Calculated properties

Au substituting for Co (next to 6 Co, 2 Ni and 4 Pd) in Co3PdNi4 (space group Pmm2) (1 in 12) was studied in r²SCAN, where its density of states within about 0.4 eV of the Fermi level equals 0.940 states/eV per atom, its spin polarisation near the Fermi level equals -70.75 %, its net spin moment of the cell equals 33.92 μB and its largest spin moment on one atom equals 2.055 μB.
stannite Cu2FeSnS4 was studied in LDA (remark: not the ground state), where its volume equals 19 Å³/atom. Experimentally, it has a volume of 19.91 Å³/atom (diffraction).
The (100) surface plane of Mg1 Pt2 Ti2 (space group #127) (11.3 Å slab) was studied in PBEsol, where its work function equals 4.1 eV.
F3 Li2 Rb1 (space group #139) was studied in HISS, where its computed smallest direct gap equals 10.65 eV.